| Compound | Symmetry | Case | experiment | Method | Result |
|---|---|---|---|---|---|
| Ag2Rb2F9 | #8 | - | - | r2SCAN meta-GGA | cell volume per atom 18.0 Å3/atom |
| LiAgO | I4/mmm | - | - | DFT (PBE) | cell volume per atom 13.7 Å3/atom |
| Li2CaSn | Fm-3m | - | - | HSE06 hybrid DFT | ρ 3.46 g/cm^3 |
| PtCs2BrCl3 | #38 | - | - | r2SCAN meta-GGA | ρ 3.99 g/cm^3; energy above the lowest-energy combination of other phases 11 meV per atom; cohesive energy 3.30 eV/atom |
| CrLiK2Cl6 | #164 | - | - | r²SCAN+U | ρ 2.35 g/cm^3; energy above the lowest-energy combination of other phases -9 meV per atom |
| ZnCu2Ni | #119 | - | - | r2SCAN meta-GGA | G-modulus 64 GPa; tensile modulus 170 GPa |
| Dion–Jacobson perovskite Nb3Sr2RbO10 | - | - | volume = 14.48 Å³/atom (diffraction) | r2SCAN meta-GGA | cell volume per atom 14.7 Å3/atom |
| Pb3RhK | #221 | - | - | DFT (PBE) | formation enthalpy 0.07 eV/atom |
| cubic perovskite TaRbO3 | - | - | TaRbO3 (C2/m): volume = 16.53 Å³/atom (diffraction) | DFT (PBE) | cell volume per atom 13.4 Å3/atom |
| Li5Te2Br | #160 | - | - | HSEsol | calculated direct band gap 3.59 eV; ρ 3.32 g/cm^3; energy above the lowest-energy combination of other phases 51 meV per atom |
| Gd3Ni2 | Pnma | - | Gd3Ni2 (C2/m): net moment = 4.2 μB/atom (at 5 K, by magnetisation, on a polycrystal) | DFT (PBE) | magnetic moment per atom 0.00 μB per atom |
| La2Cu6Al11 | R-3m | - | - | r2SCAN meta-GGA | cell volume per atom 16.3 Å3/atom |
| TlIrTe2 | P-3m1 | - | - | r²SCAN+rVV10 | magnetic moment per atom 0.00 μB per atom |
| TlNaS2 | #166 | - | - | r2SCAN meta-GGA | cell volume per atom 22.2 Å3/atom |
| LaZrO2N | P212121 | - | - | HSE06+D3 | cell volume per atom 13.7 Å3/atom |
| Ca4Rb3Cs5Cl16 | #26 | - | - | r²SCAN+rVV10 | formation enthalpy -2.55 eV/atom |
| VFeRb2O5 | #19 | - | - | r2SCAN meta-GGA | cell volume per atom 19.1 Å3/atom |
| SnRh3LaS2 | #166 | - | - | DFT (PBE) | magnetic moment per atom 0.00 μB per atom |
| Os3FeZr2 | #166 | - | - | DFT (PBE) | formation enthalpy -0.37 eV/atom |
| Nd3Zn3Ge4 | I-43d | - | - | r²SCAN+rVV10 | bulk modulus B_0 76 GPa |
| OsHf2Te2 | #160 | - | - | r²SCAN+rVV10 | magnetic moment per atom 0.00 μB per atom |
| NbSCl3 | #2 | - | - | r²SCAN+rVV10 | magnetic moment per atom 0.00 μB per atom |
| Ni8Ti | #139 | double counting: fixed, kelvin: 600 | - | PBEsol+DMFT at 600 K with a fixed double counting, paramagnetic | paramagnetic DMFT band gap 0.0 eV; m*/m_band (DMFT) 1.7; Sommerfeld parameter γ per f.u. in dynamical mean-field theory (DMFT) 60.8 mJ/(mol K²); maximum single-axis long-lived local moment of the paramagnetic phase from DMFT 0.2 μB; largest DMFT instantaneous local moment m_inst along the spin quantisation axis 1.61 μB |
| Mg2BaAs2 | #139 | - | - | HSE06 hybrid DFT | calculated VBM–CBM gap 1.09 eV |
| CuLuSe2 | #113 | - | - | HSE06 hybrid DFT | calculated VBM–CBM gap 1.97 eV |
| Ir2EuAs2 | #139 | - | - | r2SCAN meta-GGA | ρ 11.65 g/cm^3; cohesive energy 5.15 eV/atom; N(E_F) 0.41 per eV per atom |
| BiCe4O4Cl | #65 | - | - | HSE06 hybrid DFT | calculated direct band gap 2.09 eV |
| Ti2NbRu | P4/mmm | - | - | the learned potential PET-MAD, at its own relaxed structure and not DFT's | volume V after geometry optimisation with a machine-learned force field 16.12 Å3/atom; MLIP formation energy (MLIP-relaxed structures) -0.431 eV/atom; energy relative to competing phases from a machine-learning potential at its own optimized geometries 25 meV per atom |
| Bi2Th6Sb | #139 | - | - | r²SCAN+rVV10 | cell volume per atom 31.2 Å3/atom |
| V2NaCl6 | #146 | - | - | r²SCAN+U | E_AFM − E_FM at the same geometry 8.2 meV per magnetic atom; change in ferromagnetic stabilization energy per 1% increase in volume -0.20 meV per magnetic atom; volume expansion with ferromagnetically aligned spins relative to antiferromagnetically aligned spins -0.10 %; local moment size ratio m_FM/m_AFM 1.01 |
| LaBiO2Te | Pnma | - | - | r2SCAN meta-GGA | formation enthalpy -2.13 eV/atom |
| Bi2Ca3I6 | #166 | - | - | r²SCAN+rVV10 | ρ 4.91 g/cm^3; energy above the lowest-energy combination of other phases 25 meV per atom; cohesive energy 3.35 eV/atom |